magnesium zinc oxide MgZn2O3 (P3m1) / rSCAN / average electron effective mass: 0.25 mₑ
SiC (Pmma) / PET-OMAD-S (machine-learned potential) (remark: doubtful: it relaxed to a cell whose proportions differ from the given one's by over 8%; without LO-TO splitting) / highest optical phonon frequency at Γ: 935 cm-1; vs lab value: SiC (3-layer polytype, F-43m): highest zone-centre phonon = 795 cm⁻¹ (Raman)
Sc2NiGa8 intermetallic (P4/mmm) / DFT-PBE / magnetic moment: 0.00 μB/atom
Zr3HfSe8 (P-4m2) / SevenNet-l3i5 (machine-learned potential) / average volume per atom: 24.3 A^3/atom
AuAgGa4 intermetallic (Pmn21) / PET-OMAD-S (machine-learned potential) (remark: doubtful: it relaxed to a cell whose proportions differ from the given one's by over 8%) / Hill-averaged shear modulus GH: 14.25 GPa / Hill Young's modulus EH: 40.21 GPa / ν (Hill average): 0.410 / longitudinal sound speed in the polycrystalline material: 3.178 km/s / polycrystalline transverse sound velocity: 1.238 km/s / Debye temperature derived from elastic moduli: 161.4 K
Os2BSb (P21) / RPBE / average volume per atom: 16.9 A^3/atom
cesium rubidium nickel fluoride Cs2RbNiF6 (C2/m) / PBE+U / formation energy per atom: -2.65 eV/atom
AuNaH2O2 (Pm) / SCAN / density of states within about 0.2 eV of the Fermi energy: 0.104 states/eV per atom
ordered MgS0.5Se0.5 (P-4m2), -0.8% uniaxial strain along [001] / DFT-PBEsol / average transverse strain: 0.336 %
HfMg4SiO8 (F-43m) / DFT (r2SCAN) / incompressibility: 163 GPa
cubic CsCdCl3 (Pm-3m) / RPBE (remark: doubtful) / directional harmonic mean hole mass ⟨1/mh*⟩⁻¹: 1.835 mₑ
Rb4ZrSe4 (P-43m), -1% biaxial strain in the (110) plane / DFT-PBEsol / mass per unit volume: 3.787 g cm⁻³ / average nearest-neighbor distance: 2.939 Å / shortest center-to-vertex distance in the Zr coordination polyhedron: 2.525 Å / longest Zr–X distance (X = first-shell neighbor): 2.526 Å / strain perpendicular to the (110) plane: 0.909 %